Computed values

* Ca2CdO3 in Fddd: hybrid DFT (HSE06) calculated E$_{g}$^dir 4.15 eV, calculated E$_{g}$ (with SOC) 4.04 eV
* Sr3GeS4 in Pmn21: hybrid DFT (HSE06) calculated E$_{g}$^dir 2.04 eV, calculated E$_{g}$ (with SOC) 2.04 eV, ρ$_{calc}$ 3.59 g cm⁻³, energy relative to competing phases 33 meV per atom
* Ga$_{2}$SiTe in I$\bar{4}$2d, tetragonal: HSE06+D3 calculated E$_{g}$^dir 1.52 eV, calculated E$_{g}$ (with SOC) 1.22 eV, ρ$_{calc}$ 4.92 g cm⁻³, energy relative to competing phases 37 meV per atom
* UCuCsTeS$_{2}$ in Cmcm, orthorhombic: hybrid DFT (HSE06) calculated E$_{g}$^dir 1.60 eV
* Cs5AgP2 in P63/mmc: hybrid DFT (HSE06) calculated E$_{g}$^dir 1.30 eV, calculated E$_{g}$ (with SOC) 0.88 eV
* Ta$_{7}$Ni$_{3}$O$_{19}$ in P6$_{3}$/m, hexagonal: DFT (r2SCAN) calculated E$_{g}$^dir 0.38 eV
* AgLiSiTe$_{3}$ in Cc, monoclinic: hybrid DFT (HSE06) calculated E$_{g}$^dir 1.84 eV, calculated E$_{g}$ (with SOC) 1.62 eV
* CsCuMgTe2 in I-4m2: hybrid DFT (HSE06) calculated E$_{g}$^dir 2.76 eV, calculated E$_{g}$ (with SOC) 2.54 eV
* Be4BO4N in R3m: HSE06+D3 calculated E$_{g}$^dir 8.26 eV, ρ$_{calc}$ 3.22 g cm⁻³, energy relative to competing phases 66 meV per atom
* Bi$_{2}$Sb$_{3}$As$_{3}$O$_{12}$ in Pc, monoclinic: hybrid DFT (HSE06) calculated E$_{g}$^dir 4.20 eV
* Mo$_{3}$K$_{2}$S$_{13}$ in P31m, trigonal: hybrid DFT (HSE06) calculated E$_{g}$^dir 2.22 eV
* Nd$_{6}$PbGe$_{2}$S$_{14}$ in P3, trigonal: hybrid DFT (HSE06) (remark: 4f levels left out) calculated E$_{g}$^dir 2.21 eV, calculated E$_{g}$ (with SOC) 1.85 eV
* RbCa$_{2}$Mo$_{2}$O$_{8}$(OH)·H$_{2}$O in Cm, monoclinic: hybrid DFT (HSE06) calculated E$_{g}$^dir 6.06 eV, calculated E$_{g}$ (with SOC) 6.03 eV, ρ$_{calc}$ 3.24 g cm⁻³, energy relative to competing phases -4 meV per atom
* Tl2UO4 in I4/mmm: hybrid DFT (HSE06) calculated E$_{g}$^dir 3.36 eV, calculated E$_{g}$ (with SOC) 2.58 eV
* BiSc(BO3)2 in R-3: hybrid DFT (HSE06) calculated E$_{g}$^dir 5.31 eV, calculated E$_{g}$ (with SOC) 4.26 eV
* BaLuAgTe3 in Cmcm: r²SCAN+rVV10 calculated E$_{g}$^dir 1.32 eV
* AlAgGeS$_{4}$ in I$\bar{4}$, tetragonal: hybrid DFT (HSE06) calculated E$_{g}$^dir 3.54 eV, calculated E$_{g}$ (with SOC) 3.13 eV, ρ$_{calc}$ 3.55 g cm⁻³, energy relative to competing phases 16 meV per atom
* Sr6Cd2As2Te5 in R-3m: hybrid DFT (HSE06) calculated E$_{g}$^dir 1.13 eV, calculated E$_{g}$ (with SOC) 0.97 eV
* Be$_{2}$ZnO$_{3}$ in I$\bar{4}$m2, tetragonal: HSEsol calculated E$_{g}$^dir 5.10 eV, ρ$_{calc}$ 4.48 g cm⁻³, energy relative to competing phases 96 meV per atom
* MgSr$_{2}$Se$_{2}$F$_{2}$ in I4/mmm, tetragonal: hybrid DFT (HSE06) calculated E$_{g}$^dir 3.55 eV, calculated E$_{g}$ (with SOC) 3.33 eV
* K2NiF4-type Ca2SiO4 in I4/mmm: PBE0 calculated E$_{g}$^dir 7.71 eV, ρ$_{calc}$ 3.87 g cm⁻³, energy relative to competing phases 180 meV per atom; vs measured: Ca2SiO4 (phase not stated): density = 2.97 g/cm³ (293 K, approximate)
* TlI3 in Cmcm: hybrid DFT (HSE06) calculated E$_{g}$^dir 1.65 eV, calculated E$_{g}$ (with SOC) 1.23 eV
* SnHfO$_{4}$ in P2/c, monoclinic: hybrid DFT (HSE06) calculated E$_{g}$^dir 5.31 eV, calculated E$_{g}$ (with SOC) 5.27 eV, ρ$_{calc}$ 8.29 g cm⁻³, energy relative to competing phases 28 meV per atom
* monoclinic HfO2 in P21/c: hybrid DFT (HSE06) calculated E$_{g}$^dir 5.79 eV; vs measured: smallest direct gap = 5.61 eV (monoclinic, powder, 300 K, diffuse reflectance)
* NiGeO3 in R-3: hybrid DFT (HSE06) calculated E$_{g}$^dir 4.85 eV, calculated E$_{g}$ (with SOC) 4.75 eV
* TaErCa$_{2}$O$_{6}$ in Pc, monoclinic: hybrid DFT (HSE06) (remark: 4f levels left out) calculated E$_{g}$^dir 6.15 eV
* InZn$_{5}$Cd$_{4}$MgLiS$_{12}$ in P2/m, monoclinic: hybrid DFT (HSE06) calculated E$_{g}$^dir 2.72 eV, calculated E$_{g}$ (with SOC) 2.71 eV
* Sr3GaTe4 in R-3m: hybrid DFT (HSE06) calculated E$_{g}$^dir 2.22 eV, calculated E$_{g}$ (with SOC) 1.70 eV
* Mg$_{2}$Li$_{4}$GeSi$_{3}$Te$_{4}$Se$_{8}$ in P1, triclinic: r²SCANh calculated E$_{g}$^dir 2.60 eV, calculated E$_{g}$ (with SOC) 2.30 eV, ρ$_{calc}$ 3.91 g cm⁻³, energy relative to competing phases 32 meV per atom
* BiAsSe$_{3}$ in R$\bar{3}$, rhombohedral: hybrid DFT (HSE06) calculated E$_{g}$^dir 1.20 eV, calculated E$_{g}$ (with SOC) 0.55 eV
* LiAl2SbO6 in R3: hybrid DFT (HSE06) calculated E$_{g}$^dir 5.10 eV, calculated E$_{g}$ (with SOC) 5.05 eV
* PoO$_{4}$Te in Pca2$_{1}$, orthorhombic: hybrid DFT (HSE06) calculated E$_{g}$^dir 3.16 eV